{"compound": "MgZnSe2", "space_group": "R-3m, rhombohedral", "method": "PBEsol", "incompressibility [GPa]": 73}
{"compound": "wurtzite CdS", "system": "(0001) in-plane biaxial strain of +0.5%", "method": "PBE", "volume [Å3/atom]": 26, "experiment": "unstrained CdS (P63mc): volume = 25.12 Å³/atom (diffraction)"}
{"compound": "RhNiAl2", "space_group": "P4/mmm, tetragonal", "method": "MACE-MPA-0 (machine-learned potential)", "incompressibility [GPa]": 182}
{"compound": "NaCaF3", "space_group": "Pm-3m, cubic", "method": "WC", "calculated E_g^dir [eV]": 5.366}
{"compound": "Hf2Ge", "space_group": "I4/mcm", "system": "+0.75% biaxial strain in the (001) plane", "method": "PBEsol", "ρλ along the c-axis [10⁻¹⁶ Ω m²]": 10.29, "strain energy [meV per atom]": 2.019, "average in-plane stress (tensile positive) [GPa]": 2.180}
{"compound": "GaAlP2", "space_group": "P-4m2, tetragonal", "method": "AM05", "volume [Å3/atom]": 21}
{"compound": "YTi3N4", "space_group": "Pm-3m, cubic", "method": "SCAN", "density of states within about 0.4 eV of the Fermi energy [states/eV per atom]": 0.397}
{"compound": "rock salt CsF", "space_group": "Fm-3m, cubic", "method": "PBEsol", "calculated bandgap energy [eV]": 5.4, "experiment": "band gap = 9.9 eV"}